crystal & space group & theory & result & observed \\
\hline
SrMgF$_{4}$ (strontium magnesium fluoride) & Cmc2$_{1}$, orthorhombic & r²SCAN & calculated minimum direct energy gap 7.79 eV & - \\
Ba$_{2}$CaH$_{6}$ & P$\bar{3}$, trigonal & r²SCAN & calculated minimum direct energy gap 3.30 eV & - \\
chalcopyrite CuBSe$_{2}$ & - & HSE & calculated minimum direct energy gap 2.37 eV & - \\
HgF$_{2}$ (mercury(II) fluoride) & P$\bar{3}$m1, trigonal & HSE & calculated minimum direct energy gap 2.89 eV & - \\
TaNbV$_{2}$O$_{10}$ & P2$_{1}$/c, monoclinic & HSE & calculated minimum direct energy gap 3.62 eV & - \\
RbTaWO$_{6}$ & Imma, orthorhombic & HSE & calculated minimum direct energy gap 4.36 eV & RbTaWO6 (Fd-3m): band gap = 3.8 eV (powder) \\
LiMg2MnH6 & Fm-3m & HSE & calculated minimum direct energy gap 3.90 eV & - \\
CaZrF$_{6}$ (calcium hexafluorozirconate) & P$\bar{3}$1c, trigonal & r2SCAN+rVV10 & calculated minimum direct energy gap 7.87 eV & - \\
Nb2O4BrCl & Pmn21 & HSE & calculated minimum direct energy gap 3.16 eV & - \\
LiSbO3 & Fddd & HSE & calculated minimum direct energy gap 4.64 eV & - \\
Li$_{2}$Cu$_{2}$SiS$_{4}$ & Pnma, orthorhombic & HSE & calculated minimum direct energy gap 3.60 eV & - \\
Cu$_{3}$TaTe$_{2}$Se$_{2}$ & Cmm2, orthorhombic & HSE06+D3 & calculated minimum direct energy gap 1.93 eV; mass density 7.09 g/cm^3; energy above the convex hull of competing phases 186 meV per atom & - \\
Ca$_{3}$GaN$_{3}$ & P6$_{3}$/m, hexagonal & HSE & calculated minimum direct energy gap 2.14 eV & - \\
NbO$_{2}$F (niobium dioxyfluoride) & Amm2, orthorhombic & r2SCAN+rVV10 & calculated minimum direct energy gap 3.39 eV & NbO2F (alloy, Pm-3m): band gap = 3.2 eV \\
SrSn3S4 & Cm & HSE & calculated minimum direct energy gap 1.79 eV & - \\
Pb$_{2}$HfO$_{6}$ & P2$_{1}$/c, monoclinic & HSE06+D3 & calculated minimum direct energy gap 1.43 eV; mass density 9.95 g/cm^3; energy above the convex hull of competing phases 23 meV per atom & - \\